Simulation summary

[r²SCAN] SrY4S5 [C2/m] (remark: metallic, and in good metals electrons carry most of the heat): B/G = 1.71, longitudinal wave velocity = 5.78 km/s, transverse sound velocity = 3.32 km/s, average speed of sound = 3.68 km/s, Debye temperature (Θ_D) = 391 K, amorphous limit of the lattice thermal conductivity = 0.88 W/m-K
[r²SCAN] Zr3PtAl3 [Cmcm] (remark: metallic, and in good metals electrons carry most of the heat): B/G = 2.00, longitudinal wave velocity = 5.57 km/s, transverse sound velocity = 3.05 km/s, average speed of sound = 3.40 km/s, Debye temperature (Θ_D) = 381 K, amorphous limit of the lattice thermal conductivity = 0.92 W/m-K
[r2SCAN+rVV10] Y₂SrTe₄ [Cmcm, orthorhombic]: B/G = 2.08, longitudinal wave velocity = 3.71 km/s, transverse sound velocity = 2.01 km/s, average speed of sound = 2.24 km/s, Debye temperature (Θ_D) = 206 K, amorphous limit of the lattice thermal conductivity = 0.41 W/m-K
[r²SCAN] InRhCa₃ [Fmmm, orthorhombic] (remark: metallic, and in good metals electrons carry most of the heat): B/G = 3.45, longitudinal wave velocity = 3.65 km/s, transverse sound velocity = 1.67 km/s, average speed of sound = 1.88 km/s, Debye temperature (Θ_D) = 187 K, amorphous limit of the lattice thermal conductivity = 0.43 W/m-K
[r2SCAN+rVV10] La₆Ge₂SeS₃ [C2/m, monoclinic] (remark: metallic, and in good metals electrons carry most of the heat): B/G = 1.74, longitudinal wave velocity = 4.72 km/s, transverse sound velocity = 2.69 km/s, average speed of sound = 2.99 km/s, Debye temperature (Θ_D) = 294 K, amorphous limit of the lattice thermal conductivity = 0.61 W/m-K
[r²SCAN] AuY₄S₂ [Cmcm, orthorhombic] (remark: metallic, and in good metals electrons carry most of the heat): B/G = 1.89, longitudinal wave velocity = 4.80 km/s, transverse sound velocity = 2.67 km/s, average speed of sound = 2.98 km/s, Debye temperature (Θ_D) = 306 K, amorphous limit of the lattice thermal conductivity = 0.67 W/m-K
[r2SCAN+U] cobalt orthosilicate [Imma, orthorhombic]: B/G = 2.29, longitudinal wave velocity = 7.75 km/s, transverse sound velocity = 4.07 km/s, average speed of sound = 4.55 km/s, Debye temperature (Θ_D) = 631 K, amorphous limit of the lattice thermal conductivity = 1.9 W/m-K; vs expt.: Co2SiO4 (Pnma): mean speed of sound = 4.039 km/s (measured elastic constants); Co2SiO4 (olivine, Pnma): longitudinal speed of sound = 7.004 km/s (single crystal, 298 K, Hill average of single-crystal constants, resonance), transverse speed of sound = 3.63 km/s (298 K, Hill average from measured single-crystal elastic constants, resonance), Debye temperature = 551 K (298 K, from elastic constants, from Hill average of measured single-crystal elastic constants, resonance)
[r²SCAN] IrRh₂Y₃ [P-3m1, trigonal] (remark: metallic, and in good metals electrons carry most of the heat): B/G = 3.35, longitudinal wave velocity = 4.34 km/s, transverse sound velocity = 2.00 km/s, average speed of sound = 2.26 km/s, Debye temperature (Θ_D) = 248 K, amorphous limit of the lattice thermal conductivity = 0.63 W/m-K
[r2SCAN+rVV10] GaAuLa₂Se₅ [Cmc2₁, orthorhombic]: B/G = 2.71, longitudinal wave velocity = 3.49 km/s, transverse sound velocity = 1.74 km/s, average speed of sound = 1.95 km/s, Debye temperature (Θ_D) = 198 K, amorphous limit of the lattice thermal conductivity = 0.45 W/m-K
[r²SCAN] V₂SrBa₂O₈ [R3m, rhombohedral]: B/G = 2.60, longitudinal wave velocity = 5.01 km/s, transverse sound velocity = 2.52 km/s, average speed of sound = 2.83 km/s, Debye temperature (Θ_D) = 340 K, amorphous limit of the lattice thermal conductivity = 0.91 W/m-K
[r²SCAN] Ag₃SeO₃F₃ [R3, rhombohedral]: B/G = 6.42, longitudinal wave velocity = 3.53 km/s, transverse sound velocity = 1.27 km/s, average speed of sound = 1.44 km/s, Debye temperature (Θ_D) = 181 K, amorphous limit of the lattice thermal conductivity = 0.60 W/m-K
[r²SCAN] Al₅La₄Ca [P4/mmm, tetragonal] (remark: metallic, and in good metals electrons carry most of the heat): B/G = 2.19, longitudinal wave velocity = 4.18 km/s, transverse sound velocity = 2.23 km/s, average speed of sound = 2.49 km/s, Debye temperature (Θ_D) = 246 K, amorphous limit of the lattice thermal conductivity = 0.53 W/m-K
[r²SCAN] lanthanum tungsten nitride [Ama2, orthorhombic]: B/G = 1.69, longitudinal wave velocity = 4.75 km/s, transverse sound velocity = 2.73 km/s, average speed of sound = 3.03 km/s, Debye temperature (Θ_D) = 354 K, amorphous limit of the lattice thermal conductivity = 0.87 W/m-K
[r²SCAN] Ni₄MnMg [F-43m, cubic] (remark: metallic, and in good metals electrons carry most of the heat): B/G = 1.95, longitudinal wave velocity = 6.02 km/s, transverse sound velocity = 3.32 km/s, average speed of sound = 3.70 km/s, Debye temperature (Θ_D) = 476 K, amorphous limit of the lattice thermal conductivity = 1.3 W/m-K
[r2SCAN+rVV10] Bi2Ge3S6 [R3m] (remark: metallic, and in good metals electrons carry most of the heat): B/G = 1.68, longitudinal wave velocity = 3.21 km/s, transverse sound velocity = 1.85 km/s, average speed of sound = 2.05 km/s, Debye temperature (Θ_D) = 215 K, amorphous limit of the lattice thermal conductivity = 0.48 W/m-K
[r²SCAN] W₃Nb₃Ta₂ [Immm, orthorhombic] (remark: metallic, and in good metals electrons carry most of the heat): B/G = 3.29, longitudinal wave velocity = 4.70 km/s, transverse sound velocity = 2.19 km/s, average speed of sound = 2.46 km/s, Debye temperature (Θ_D) = 284 K, amorphous limit of the lattice thermal conductivity = 0.76 W/m-K